r²SCAN run on rhombohedral ordered AlP0.5As0.5 (space group R-3m, no. 166) finished: density = 2.954 g/cm³, mean distance to the nearest neighbour = 2.391 Å, lattice constant a = 3.944 Å, lattice constant c = 40.03 Å, mean distance from the Al site to its 4 nearest neighbours = 2.477 Å
GGA-PBEsol run on tetragonal Cu1 Mn1 Ni1 (space group I4mm, no. 107) finished: lowest optical phonon at the zone centre (negative if imaginary) = 225.4 cm⁻¹
PET-MAD-S 1.6 (machine-learned potential) run on CaZrHf2O7 (space group C2), +2% biaxial strain in the (001) plane, other dimensions held finished: energy relative to the unstrained cell = 10.09 meV/atom, mean in-plane stress, positive in tension = 5.071 GPa
SOGGA11 run on cubic WSe3 (tungsten triselenide) (space group Pm-3m, no. 221), ε_biax = +2.4% in the (001) plane finished: mean in-plane stress, positive in tension = 3.761 GPa
HSE run on monoclinic ScVO4 (scandium vanadate) (space group P2/c, no. 13) finished: theoretical band gap = 3.4 eV [measured: ScVO4 (I41/amd): optical gap = 3.49 eV (77 K, lowest band of the luminescence excitation spectrum)]
r²SCAN run on cubic Cu1 Nb1 Rh2 (space group Fm-3m, no. 225) finished: lattice constant a = 6.102 Å, density = 10.59 g/cm³, mean distance to the nearest neighbour = 2.642 Å
r²SCAN run on orthorhombic Be1 Cd2 O3 (space group Imm2, no. 44), with the lattice vectors of BeMg2O3 finished: lowest optical phonon at the zone centre (negative if imaginary) = -31.53 cm⁻¹
LDA run on tetragonal Hf3 Se2 (space group I4/mmm, no. 139) finished: volume = 20 Å³ per atom
LDA run on VS2 (space group R3m) (remark: doubtful) finished: volume = 16 Å³ per atom
evGW0@PBEsol run on RbInO2 (space group R-3m) finished: theoretical band gap = 3.7 eV
r²SCAN run on tetragonal Co3 Rh2 (space group I4/mmm, no. 139) finished: net moment = 1.4 μB per atom
GGA-PBEsol run on orthorhombic ZrGe (zirconium monogermanide) (space group Cmcm, no. 63) finished: volume = 18 Å³ per atom
GGA-PBEsol run on tetragonal Ca2 Li1 O1 Sb1 (space group P4/mmm, no. 123) finished: energy of formation = -1.8 eV per atom
r²SCAN run on orthorhombic O4 Sb1 Sc1 (space group Cmmm, no. 65), uniaxial strain ∥ [010]: -1.6% finished: lattice constant a = 6.605 Å, lattice constant b = 6.777 Å, lattice constant c = 3.153 Å, density = 5.429 g/cm³, mean distance to the nearest neighbour = 1.994 Å, shortest distance from Sb to its first shell of neighbours = 1.945 Å
GGA-PBEsol run on tetragonal Ca1 Pt3 Si1 (space group I4mm, no. 107) finished: volume = 17 Å³ per atom
r²SCAN run on orthorhombic Al2 S2 Se2 Sr1 (space group Cccm, no. 66) finished: volume = 25 Å³ per atom
PET-MAD-S 1.6 (machine-learned potential) run on cubic Ir1 Nb1 Ta2 (space group Fm-3m, no. 225) finished: energy of formation = -0.4 eV per atom
TASK run on half-Heusler NbIrGe (space group F-43m, no. 216) finished: hole mass (harmonic mean over directions) = 0.621 m_e
GGA-PBEsol run on ZnGeN2 (space group R-3m), +1% biaxial strain in the (10-10) plane finished: volume = 10 Å³ per atom [measured: unstrained ZnGeN2 (Pna21): volume = 11.40 Å³/atom (diffraction)]
r²SCAN+rVV10 run on tetragonal Ca1 S2 Sn1 (space group P4/mmm, no. 123) finished: theoretical band gap = 0.0 eV
r²SCAN run on cubic ordered Ta0.5Nb0.5 (space group Fd-3m, no. 227) finished: density of states within about 0.2 eV of the Fermi level = 1.348 states/eV per atom, mean Fermi velocity = 5.631 10⁵ m/s
r²SCAN run on BaSr3O8 (space group Imm2) finished: highest zone-centre vibration of the computed cell = 914.3 cm⁻¹
rVV10 run on trigonal Pt1 Se8 Zr3 (space group P-3m1, no. 164) finished: lowest optical phonon at the zone centre (negative if imaginary) = 17.89 cm⁻¹
r²SCAN run on orthorhombic Ni1 Sc2 Si2 Zn1 (space group Pmm2, no. 25) finished: volume = 16 Å³ per atom